CaSi3 (I4/mmm)
functional: r2SCAN
density of states N(E) averaged over approximately EF ± 0.4 eV: 0.316 states/eV per atom

ordered Zr0.5Ti0.5SnTe4 (C2/m)
functional: r2SCAN+D3(BJ)
density: 6.154 g/cm^3
average nearest-neighbor distance ⟨dNN⟩: 2.845 angstrom
unit-cell parameter a: 14.15 angstrom
lattice parameter b: 7.874 angstrom
c: 8.090 angstrom
conventional unit-cell parameter β: 123.2 degrees

Ca2AuGa (0 1 0) (Amm2), 8.2 Å thick film
functional: PBEsol
E_surf: 0.79 J/m²

Co4AgSe8 (0 0 1) (F-43m), 10.0 Å thick film
functional: HSE12
calculated band gap: 0.00 eV

Nb2C (P-3m1)
functional: r2SCAN+rVV10
density of states N(E) averaged over approximately EF ± 0.4 eV: 0.394 states/eV per atom

Y2TaPd9 (P4/mmm), neutral Ta_{Pd} (site 4 of 4), 24-atom supercell
functional: optB88-vdW
density of states N(E) averaged over approximately EF ± 0.4 eV: 0.443 states/eV per atom

ordered Sr0.5Ca1.5Zn (1 0 1) (P4/mmm), 14.3 Å thick film
functional: r2SCAN
WF: 3.02 eV

BaRuP (P4/nmm)
functional: PBEsol
formation energy: -0.91 eV per atom

Ga7P6As (R3), neutral V_{P} (site 2 of 2), 28-atom cell, μi = μi(pure element)
functional: HSE06
remark: doubtful: it includes the strain energy of another functional's geometry
ΔEf: 4.10 eV

Pt4Cu3Sn (I4/mmm), neutral N interstitial, 32-atom cell, from the pure elements
functional: PBEsol
ΔEf: 3.05 eV

ZrCuAl (P-62m)
functional: r2SCAN+D3(BJ)-ATM
volume per atom: 16.3 Å³ per atom

zinc blende ScN
functional: PBEsol
K0: 149 GPa
observed: ScN (Fm-3m): bulk modulus = 221 GPa (powder, synchrotron XRD in a diamond anvil cell to 53.9 GPa)

MgNiGa (P-62m)
functional: r2SCAN-L
calculated band gap: 0.00 eV

CaY2Cu6 (P6/mmm)
functional: PBEsol
formation energy: -0.16 eV per atom

Si2Se (Cmcm)
functional: HSEsol
calculated band gap: 0.44 eV

Y2ScInN4 (Pmm2), Cd substituting for In, 1 in 4
functional: LDA
remark: doubtful
total spin moment per cell: 0.376 Bohr magnetons
highest spin moment of any atom: 0.071 Bohr magnetons